DFT (PBE) run on rhombohedral In3BiO6 [No. 146] finished: a-axis length = 5.715 Å, cell parameter along the c axis = 14.99 Å, ρ_calc = 7.631 g cm⁻³, ⟨dNN⟩ = 2.187 Å, shortest In–neighbor distance in the first coordination shell = 2.150 Å, distance from In to its farthest first-shell neighbor = 2.301 Å
DFT (PBEsol) run on trigonal ordered Sn0.25Ge0.625Si0.125 [No. 156], ε_biax = -1.6% in the (0001) plane finished: a-axis length = 4.075 Å, cell parameter along the c axis = 13.72 Å, ρ_calc = 5.290 g cm⁻³, ⟨dNN⟩ = 2.478 Å, shortest Ge–neighbor distance in the first coordination shell = 2.418 Å, distance from Ge to its farthest first-shell neighbor = 2.645 Å
PET-MAD-S 1.6+D3(BJ) (machine-learned potential) run on ordered WS0.5Se1.5, two-dimensional structure, +0.8% in-plane uniaxial strain perpendicular to the shortest lattice vector finished: energy difference ΔE with respect to the unstrained lattice = 0.728 meV/atom, 2D uniaxial stress σ (positive in tension) = 0.930 N/m
WC run on GeBiSbTe4 [I-4m2] finished: volume = 32.2 Å3/atom
HSE06@PBE run on 3C-silicon carbide finished: calculated minimum direct energy gap = 5.746 eV; vs experiment: smallest direct gap = 6.0 eV (cubic, 300 K)
r²SCANh run on trigonal MoSeTe [No. 156] (remark: doubtful: it includes the strain energy of another functional's geometry) finished: energy difference ΔE with respect to the P-6m2 arrangement having 0% dissimilar-atom pairs = -1.130 meV/atom
PBEsol0 run on HfSeS [P-3m1], +3% biaxial strain in the (0001) plane, other dimensions held finished: calculated minimum direct energy gap = 2.559 eV
DFT (PBEsol) run on tetragonal AlNi6Mn [No. 123] finished: D(E) averaged from about 0.2 eV below to about 0.2 eV above EF = 0.935 states/eV per atom, spin polarisation near the Fermi level = -16.79 %, maximum atom-resolved spin moment = 3.028 Bohr magnetons
GFN1-xTB (tight binding) run on rhombohedral SiC3 [No. 160], ε_biax = +1.5% in the (0001) plane finished: energy difference ΔE with respect to the unstrained lattice = 6.676 meV/atom, average in-plane stress (tensile positive) = 8.371 GPa
PET-OMat-S (machine-learned potential) run on rock-salt titanium mononitride [No. 225], ε_biax = +1.5% in the (001) plane (remark: without LO-TO splitting) finished: top zone-centre optical mode = 505 cm-1
DFT (PBEsol) run on rhombohedral ordered LiTa0.5Nb0.5O3 [No. 146] finished: a-axis length = 5.134 Å, cell parameter along the c axis = 13.79 Å, ρ_calc = 6.073 g cm⁻³, ⟨dNN⟩ = 1.931 Å
DFT (PBEsol) run on monoclinic AlGeSiO6 [No. 3], ε_biax = +0.8% in the (001) plane finished: D(E) averaged from about 0.2 eV below to about 0.2 eV above EF = 0.733 states/eV per atom
MACE-MPA-0 (machine-learned potential) run on Nb4C3 [R-3m], -1.5% uniaxial strain along [11-20] (remark: doubtful: the cells may differ in a second way, such as a distortion that only some of them made, so their differences needn't come from the stated change) finished: volume = 12.5 Å3/atom
GFN1-xTB (tight binding) run on WS2 (tungsten disulphide), two-dimensional structure, +3.2% in-plane uniaxial strain perpendicular to the shortest lattice vector finished: energy difference ΔE with respect to the unstrained lattice = 9.867 meV/atom, 2D uniaxial stress σ (positive in tension) = 3.217 N/m
DFT (r2SCAN) run on rock-salt thorium mononitride [No. 225] finished: volume = 17.3 Å3/atom; vs experiment: volume = 17.01 Å³/atom (diffraction)
DFT (PBE) run on tetragonal Cu3AgCo4 [No. 139], uniaxial [001] strain of +0.8% finished: magnetic moment per atom = 0.89 μB per atom
DFT (PBE) run on hexagonal WAs2 (tungsten diarsenide) [No. 194] finished: lowest zone-centre optic mode frequency (negative when imaginary) = 47.43 cm-1
PBE0 run on cubic Cu2O (dicopper oxide) [No. 224], uniaxial [110] strain of +2% finished: calculated minimum direct energy gap = 2.771 eV; vs experiment: unstrained Cu2O (Pn-3m): band gap = 2.17 eV (0 K, direct)
WC run on ordered Sn0.5Ge0.5Se2, two-dimensional structure finished: CBM depth below vacuum = 5.64 eV
PBE+D3(BJ) run on monoclinic ZnCa2Cl6 [No. 12] finished: average nearest-neighbor distance at the 6-coordinate Ca site = 2.735 Å
PET-OMat-S (machine-learned potential) run on In2Ga3AlN6 [Cm] finished: B0 = 149 GPa
PBE+D3(BJ) run on PbCdS2 [P-6m2] (remark: doubtful) finished: D(E) averaged from about 0.2 eV below to about 0.2 eV above EF = 0.216 states/eV per atom
DFT-LDA run on 1T'-tantalum ditelluride [No. 12], uniaxial [100] strain of -1.5% finished: D(E) averaged from about 0.2 eV below to about 0.2 eV above EF = 0.364 states/eV per atom
DFT (PBE) run on monoclinic NbO2 (niobium dioxide) [No. 12], ε_biax = +1.5% in the (001) plane finished: energy difference ΔE with respect to the unstrained lattice = 6.596 meV/atom, average in-plane stress (tensile positive) = 5.399 GPa